DFT results

We ran HSE06 on CaAs2P in P-1 and found that its theoretical electronic band gap is 0.0 eV.

We ran HSE06 on Ca2Pd3O8 in R-3m and found that its theoretical electronic band gap is 2.8 eV.

We ran G0W0 with spin-orbit coupling on BaSnSi3O9 in P-6c2 and found that its theoretical electronic band gap is 7.1 eV.

We ran PBE0 on perovskite gadolinium orthogallate and found that its theoretical electronic band gap is 6.5 eV.

When Ti6Ga2H in Fm-3m is calculated with r2SCAN, the theoretical electronic band gap is 0.0 eV.

When V3C in Cmcm is calculated with r2SCAN, the theoretical electronic band gap is 0.0 eV.

When BaS3 in P-421m is calculated with HSE06, the theoretical electronic band gap is 2.5 eV. Measurements on BaS3 (P-421m) find an optical gap of 2.6 eV (give or take 0.1, at room temperature, from a Tauc plot of transmittance, on a polycrystalline film).

We ran r2SCAN on Ta4GaSi in P4/mcc and found that its theoretical electronic band gap is 0.0 eV.

When Mg2VN3 in Cmc2_1 is calculated with DD-r²SCANH, the theoretical electronic band gap is 3.5 eV.